Simulation summary

## Sn2Si2Ge3 in Cm, Sb substituting for Si (site 2 of 4), 1 in 12
PBEsol results
unit-cell edge length a: 7.231 Å
lattice parameter b: 4.165 Å
length of lattice vector c: 23.90 Å
⟨d⟩ from the doped site to its 4 NNs: 2.758 Å
relative variation of the volume per atom: 1.622 %

## BaZn₂Bi₂ in I4/mmm, tetragonal
r²SCAN results
E_form: -0.45 eV/atom

## VNi in P4/mmm, tetragonal, (110) surface, thickness t = 10.6 Å
PBEsol results
surface energy γ: 2.99 J m⁻²

## CdI2-type hafnium ditelluride, platinum dopant on a hafnium site, site fraction 1/9
rVV10 results
substitution energy E_sub: 2.06 eV

## zirconium(IV) sulfide in P2₁/m, monoclinic, (100) surface, thickness t = 4.8 Å
optB88-vdW results
valence band maximum below the vacuum level: 6.18 eV
experimental value: ZrS2 (P-3m1): ionisation energy = 6.9 eV (single crystal, (001) face, photoemission threshold)

## CdI2-type silicon disulfide, iridium dopant on a silicon site, site fraction 1/9
rVV10 results
remark: doubtful
substitution energy E_sub: 0.25 eV

## Cs₂BaI₄ in C2/m, monoclinic
PBEsol results
remark: without LO-TO splitting
highest Γ-point phonon frequency: 106 cm-1

## CoPtNiAl in R3m, rhombohedral
HSE06 results
DOS within ~0.2 eV of EF: 0.325 states/eV per atom
degree of spin polarisation around EF: -21.02 %
maximum local spin moment: 1.850 μB

## Ta2V3Mo in R-3m, Nb substituting for V, 1 in 12
LDA results
remark: doubtful: the average over energy may be far from the value at the Fermi level itself, and can even change the other way
DOS within ~0.4 eV of EF: 0.758 states/eV per atom

## TiSn₃S₆Se₂ in P3m1, trigonal, indium dopant on a tin site (site 3 of 3), site fraction 1/12
r2SCAN+D3(BJ) results
unit-cell edge length a: 3.643 Å
length of lattice vector c: 24.01 Å
⟨d⟩ from the doped site to its 6 NNs: 2.661 Å
relative variation of the volume per atom: 0.070 %

## ZrGeSeTe₃ in Cmc2₁, orthorhombic, atomically thin sheet, 2L
HSE06+D3 results
calculated electronic band gap: 1.32 eV

## BaLaTe2 in R-3m
MACE-MPA-0 (machine-learned potential) results
E_form: -1.69 eV/atom